Calculated properties

CsSnClIBr (space group Pmmm) (1 + 1 superlattice) was studied in AM05, where its orientationally averaged effective hole mass (harmonic average) equals 0.388 m0. Within LDA, monoclinic Hf1 S1 Se1 Te2 Zr1 (space group Pm) ((1+1) SL) is found to have a calculated band gap E_g of 0.00 eV. Ni6FePt (space group R-3m) (2 + 2 superlattice) was studied in EAM (force field), where its volume equals 11.2 A^3/atom. Within PBE+D3(BJ), an isolated sheet of gallium(II) sulfide (two monolayers in the same orientation, sulfur above sulfur) is found to have an interlayer binding energy E_b of the two sheets of 0.187 J/m². trigonal Al1 B1 In2 N4 (space group P3m1) ((2+2) SL) was studied in r2SCAN, where its calculated band gap E_g equals 0.24 eV. Within PBE+D3(BJ), alpha-beryllium chloride is found to have a volume of 22.1 A^3/atom. When BeCl2 (Ibam) is measured, the volume is 22.58 Å³/atom (diffraction). tetragonal Hf1 O6 Sr2 Ta1 (space group P4/mmm) ((1+1) SL) was studied in MACE-MPA-0 (machine-learned potential), where its bulk modulus K equals 165 GPa. Within r2SCAN, rhombohedral Mo3 Nb2 W3 (space group R-3m) ((1+1) SL) is found to have a mass per unit volume of 13.09 g/cm³, an average nearest-neighbor distance of 2.763 Å, a unit cell dimension a of 9.028 Å, a c lattice constant of 5.526 Å, a mean Mo–neighbor distance (8 nearest neighbors) of 2.764 Å and a mean W–neighbor distance (8 nearest neighbors) of 2.764 Å.